Calculated properties

Cl (space group Pbca) was studied in PET-MAD-S 1.6+D3(BJ) (machine-learned potential), where its mean atomic volume equals 27 A^3/atom. Experimentally, Cl (Cmce) has a volume of 27.53 Å³/atom (22 K, diffraction).
triclinic ordered Zn0.8Hg0.2Se0.2Te0.8 (space group P1) (biaxially strained by +2.4% in the (001) plane) was studied in DFT-PBEsol, where its mean atomic volume equals 29 A^3/atom.
Within r²SCAN+D3(BJ), trigonal HfSTe (space group P3m1) is found to have a mean atomic volume of 26 A^3/atom.
monoclinic C6H14S5 (space group C2) (external pressure of 3 GPa) was studied in rVV10, where its mean atomic volume equals 10 A^3/atom.
Within DFT-PBEsol, monoclinic ordered Mg2SnS1.5Se1.5 (space group Cm) is found to have a mean atomic volume of 21 A^3/atom.
Within TPSS, hexagonal InSb (space group P-6m2) is found to have a mean atomic volume of 27 A^3/atom. Experimentally, InSb (F-43m) has a volume of 34.12 Å³/atom (diffraction).
Within PET-OMat-S (machine-learned potential), orthorhombic Nb2MoO8 (space group Cmm2) (external pressure of 2.5 GPa) is found to have a mean atomic volume of 14 A^3/atom.
rhombohedral Zr5In2C3 (space group R-3m) was studied in DFT-HSE06, where its mean atomic volume equals 17 A^3/atom.
Within DFT (LDA), rhombohedral Hf2Pb2C (space group R-3m) is found to have a mean atomic volume of 20 A^3/atom.
Within rVV10, monoclinic ZrTiVSe6 (space group Cm) is found to have a mean atomic volume of 24 A^3/atom.
rhombohedral Ti2InN (space group R3m) was studied in DFT-PBEsol, where its mean atomic volume equals 14 A^3/atom.
cubic Hf4GaO8 (space group F-43m) was studied in r²SCAN+SOC, where its mean atomic volume equals 15 A^3/atom.
Within PET-OMat-S (machine-learned potential), orthorhombic MnRh5Ga6 (space group Immm) is found to have a mean atomic volume of 14 A^3/atom.
Within PET-OMat-S (machine-learned potential), tetragonal B7NAs6 (space group I-4m2) is found to have a mean atomic volume of 13 A^3/atom.
tetragonal HfSe2 (space group P42/nmc) was studied in DFT-HSE06, where its mean atomic volume equals 24 A^3/atom.
cubic Mn2CoIn (space group F-43m) (biaxially strained by +1.2% in the (001) plane) was studied in DFT-PBEsol (remark: doubtful), where its mean atomic volume equals 13 A^3/atom.
Within r²SCAN+D3(BJ), triclinic C4H5BrClN3 (space group P-1) (biaxially strained by +4.5% in the (001) plane) is found to have a mean atomic volume of 12 A^3/atom. Experimentally, unstrained C4H5BrClN3 (P-1) has a volume of 11.97 Å³/atom (158 K, diffraction).
Within DFT-PBEsol, cubic Nb6GeSb (space group Pm-3) is found to have a mean atomic volume of 17 A^3/atom.
tetragonal InPd6Te (space group P4/mmm) was studied in r²SCAN-L, where its mean atomic volume equals 17 A^3/atom.
tetragonal InBi (space group P4/nmm) (biaxially strained by +2.4% in the (110) plane) was studied in DFT (LDA), where its mean atomic volume equals 30 A^3/atom. Experimentally, unstrained InBi (P4/nmm) has a volume of 29.88 Å³/atom (diffraction).
monoclinic Lu6O3N2 (space group C2/m) was studied in DFT-HSE06, where its mean atomic volume equals 14 A^3/atom.
monoclinic Sc3InGa2Al4As10 (space group C2) was studied in DFT-PBEsol, where its mean atomic volume equals 25 A^3/atom.
Within rev-vdW-DF2, GeH8 (space group I-4m2) (at 1 GPa) (remark: doubtful: two programs disagree under rev-vdW-DF2) is found to have a mean atomic volume of 10 A^3/atom.
tetragonal FeCoNi2 (space group I4/mmm) (biaxially strained by +1.2% in the (001) plane) was studied in DFT-PBEsol, where its mean atomic volume equals 11 A^3/atom.
Within vdW-DF-cx, cotunnite-type SnCl2 (space group Pnma) (Pnma symmetry before optimization) is found to have a mean atomic volume of 24 A^3/atom. Measurements on it find a volume of 26.49 Å³/atom (diffraction).
La6As2SbBi3 (space group C2/m) (-1% biaxial strain in the (010) plane) was studied in DFT-PBEsol, where its mean atomic volume equals 32 A^3/atom.
monoclinic NiTaNb2W4 (space group C2/m) (biaxially strained by -1% in the (001) plane) was studied in DFT-PBEsol, where its mean atomic volume equals 16 A^3/atom.
Within HISS, Zr2CrHf2Mn (space group Cmcm) (remark: doubtful: it relaxed to a cell whose proportions differ from the given one's by over 8%) is found to have a mean atomic volume of 19 A^3/atom.
monoclinic C28H22O2S4 (space group P21/c) was studied in HSE06+D3(BJ) (remark: doubtful: the cell isn't fully relaxed), where its mean atomic volume equals 11 A^3/atom. In the lab, it shows a volume of 10.96 Å³/atom (173 K, diffraction).
monoclinic ordered Mg0.5Cd0.25Zn0.25Te (space group Cm) (uniaxial strain ∥ [001]: -0.5%) was studied in DFT-HSE06, where its mean atomic volume equals 33 A^3/atom.
monoclinic GeH3BCl5AsSi (space group P21/m) (external pressure of 1 GPa) was studied in PET-OMAD-S+D3(BJ) (machine-learned potential), where its mean atomic volume equals 21 A^3/atom.
anti-rutile Ti2N (uniaxial strain ∥ [001]: -4.5%) was studied in r²SCAN+D3(BJ), where its mean atomic volume equals 12 A^3/atom. Experiment gives unstrained Ti2N (P42/mnm) a volume of 12.37 Å³/atom (diffraction).